First-principles data

crystal & space group & case & observed & theory & remark & result \\
\hline
calcium lanthanum nickel silicide (CaLa$_3$Ni$_2$Si$_2$) & P1, #1 & - & - & r2SCAN+rVV10 & - & DOS near E$_F$ (about ±0.4 eV) 0.674 states/eV per atom \\
zirconium aluminum nitride (ZrAl$_2$N) & Cmmm, #65 & - & - & PBEsol & - & min. optical phonon freq. at Γ (imag. as negative) 191.6 1/cm \\
C$_{10}$H$_{24}$P$_2$O$_4$ & C2/m, #12 & ε_[001] = -1%, uniaxial & - & rVV10 & doubtful & direction-averaged hole mass m$_h$ (harmonic mean) 3.115 m_0 \\
intermetallic Ir$_3$PtAl$_4$ & R$\bar{3}$m, #166 & - & - & PBEsol & - & DOS near E$_F$ (about ±0.2 eV) 0.716 states/eV per atom \\
LiFeBr$_2$I$_2$ & C2, #5 & -0.75% (001) biaxial strain & - & HSE06 & - & calculated band gap 2.64 eV \\
RbNa$_2$Au$_3$BiP & R3m, #160 & - & - & HSE06 & - & calculated band gap 0.88 eV \\
intermetallic V$_6$RhGa & Pm$\bar{3}$, #200 & - & - & r²SCAN & - & DOS near E$_F$ (about ±0.2 eV) 0.974 states/eV per atom \\
Ca2LaAgSe4 & Cmmm & - & - & r²SCAN & doubtful & average electron effective mass 0.58 m_0 \\
Rb3TcO4 & I-42m & +2% uniaxial strain along [100] & - & r²SCAN & doubtful & direction-averaged hole mass m$_h$ (harmonic mean) 5.587 m_0 \\
intermetallic Nb$_2$NiPt & Pmm2, #25 & external pressure of 2 GPa & - & SOGGA11 & - & average volume per atom 15.3 Å^3/atom \\
Mo2N & P-31m & - & Mo2N (I41/amd): volume 11.76 Å³/atom (diffraction) & r2SCAN+rVV10 & - & average volume per atom 12.1 Å^3/atom \\
calcium chromium sulfide (CaCr$_2$S$_4$) & P2/m, #10 & spiral order, spins rotating in 120° steps & - & LDA+U & - & highest spin moment of any atom 2.870 μ_B; E − E(FM start) -0.377 meV per Cr atom \\
chromium vanadium niobium nitride (Cr$_2$VNb$_2$N$_5$) & P1, #1 & P1-type ordering & - & HSE06 & doubtful: the cells may be in different spin or electronic states, so their differences needn't come from the stated change & magnetic moment 0.50 μ_B/atom \\
Ca3SO6 & R-3 & on the lattice of Ca3SeO6 & - & LDA & doubtful & average electron effective mass 0.59 m_0 \\
PtGe$_4$S$_3$Te$_2$ & I4mm, #107 & - & - & r²SCAN & - & DOS near E$_F$ (about ±0.2 eV) 0.315 states/eV per atom \\
MoSiGe & P3$_2$12, #153 & +0.75% (11$\bar{2}$0) biaxial strain & - & r²SCAN & - & strain along the (11$\bar{2}$0) plane normal -0.385 % \\
zirconium tin sulfide (ZrSn$_2$S$_6$) & P$\bar{3}$1c, #163 & - & - & LDA & doubtful: it includes the strain energy of another functional's geometry & configurational energy relative to the ordered P$\bar{3}$1m structure containing 67% unlike pairs -1.048 meV per atom \\
gold tin antimonide (AuSnSb) & P4/nmm, #129 & - & - & optPBE-vdW & - & calculated band gap 0.00 eV \\
C3S8 & P-1 & - & - & HISS & - & calculated minimum vertical band gap 3.026 eV \\
K3NaNb4O12 & Im-3m & - & - & GLLB-SC & doubtful & average electron effective mass 0.53 m_0 \\
cobalt manganese fluoride (CoMnF$_6$) & R$\bar{3}$, #148 & - & - & PBEsol & doubtful & direction-averaged hole mass m$_h$ (harmonic mean) 2.705 m_0 \\
calcium indium bromide (CaInBr$_3$) & R3m, #160 & - & - & PET-OMAD-S (machine-learned potential) & - & formation energy -1.54 eV/atom \\
niobium vanadium iodide (NbVI$_6$) & P$\bar{3}$1m, #162 & - & - & r2SCAN+SOC & - & highest spin moment of any atom 2.469 μ_B; largest absolute orbital contribution to an atom's magnetic moment 0.033 μ_B \\
zirconium vanadium telluride (Zr$_2$VTe$_4$) & P$\bar{1}$, #2 & - & - & r²SCAN & - & average volume per atom 26.7 Å^3/atom \\
Th$_2$CrSnN$_2$As$_2$ & P$\bar{4}$m2, #115 & - & - & HSE06 & - & calculated band gap 0.00 eV \\
intermetallic W$_2$FePt$_9$ & P4/mmm, #123 & - & - & PBEsol+SOC & - & magnetic moment 0.25 μ_B/atom \\
barium lanthanum yttrium oxide (Ba$_8$LaYO$_{10}$) & P4, #75 & - & - & r²SCAN & - & calculated band gap 0.00 eV \\
Ti$_4$AlC$_2$O & P$\bar{6}$m2, #187 & - & - & r²SCAN & - & mass per unit volume 4.526 g/cm^3; average nearest-neighbour interatomic distance 2.208 Å; lattice parameter along the a axis 3.019 Å; c lattice constant 12.02 Å; average of the 12 shortest interatomic distances from the Al site 2.942 Å \\
intermetallic MnNi$_2$Bi & P4/mmm, #123 & - & - & SOGGA11 & doubtful: it includes the strain energy of another functional's geometry & formation energy 0.02 eV/atom \\
Ta4MoIr3 & I4/mmm & - & - & HSE06 & - & calculated band gap 0.00 eV \\
intermetallic Fe$_5$Co$_2$Pt & R3m, #160 & using the Fe$_5$Co$_2$Ni cell parameters & - & PBEsol & - & magnetic moment 2.06 μ_B/atom \\
intermetallic V$_2$TaIr$_9$ & P4/mmm, #123 & - & - & HSE06 & - & formation energy -0.68 eV/atom \\